r²SCAN run on H-phase Ti2AlN, 15 GPa finished: electronic density of states near the Fermi level (within about 0.2 eV) = 0.418 states/eV per atom
PBE run on Ca3GeN [Pm-3m] finished: electronic density of states near the Fermi level (within about 0.2 eV) = 0.758 states/eV per atom
WC run on Ti4CN2 [I4/mmm] finished: electronic density of states near the Fermi level (within about 0.2 eV) = 0.595 states/eV per atom
PW91 run on Ag2CuAl [P3m1] finished: electronic density of states near the Fermi level (within about 0.2 eV) = 0.280 states/eV per atom, average v_F = 8.692 10⁵ m/s
AM05 run on WNb [Pm-3m] finished: electronic density of states near the Fermi level (within about 0.2 eV) = 0.584 states/eV per atom
PBEsol run on Heusler LiNi2Sn, using the MgNi2Sn cell parameters finished: electronic density of states near the Fermi level (within about 0.2 eV) = 0.684 states/eV per atom, average v_F = 4.870 10⁵ m/s, maximum site-projected spin moment = 0.000 μB
PBEsol run on Ti3AlC [Pm-3m] finished: electronic density of states near the Fermi level (within about 0.2 eV) = 0.582 states/eV per atom, direction-averaged Drude plasma frequency = 3.115 eV, ρ_0λ averaged over transport directions = 15.92 10⁻¹⁶ Ω m²
PBE run on Pt2Al3 [P-3m1], 20 GPa finished: electronic density of states near the Fermi level (within about 0.2 eV) = 0.166 states/eV per atom
PBE run on YRu2Si2 [I4/mmm] finished: electronic density of states near the Fermi level (within about 0.2 eV) = 0.515 states/eV per atom
vdW-DF-cx run on Hf2ZrCN2 [P3m1] finished: electronic density of states near the Fermi level (within about 0.2 eV) = 0.269 states/eV per atom
PBEsol run on rock-salt ZrC [Fm-3m], at 12 GPa finished: electronic density of states near the Fermi level (within about 0.2 eV) = 0.149 states/eV per atom, Voigt–Reuss–Hill shear modulus = 188.8 GPa, modulus of elasticity (Hill average) = 463.4 GPa, C11 = 601.3 GPa, C12 = 124.5 GPa, C44 = 161.4 GPa [experimental value: ZrC (Fm-3m) at ambient pressure: shear modulus = 168 GPa (average shear modulus), Young's modulus = 407 GPa (single crystal), C11 = 472 GPa (single crystal, 298 K, carbon-deficient, ZrC0.89 to ZrC0.94), C44 = 160 GPa (roughly, at room temperature, from phonon dispersion curves); ZrC (rock salt, Fm-3m) at ambient pressure: C12 = 99 GPa (single crystal)]
PBEsol run on Be [P6_3/mmc] finished: electronic density of states near the Fermi level (within about 0.2 eV) = 0.059 states/eV per atom, direction-averaged Drude plasma frequency = 5.679 eV, ab-plane unscreened plasma frequency = 6.086 eV, free-carrier plasma energy in the c direction = 4.762 eV, ρ_0λ averaged over transport directions = 19.31 10⁻¹⁶ Ω m², ab-plane ρ × λ = 17.19 10⁻¹⁶ Ω m²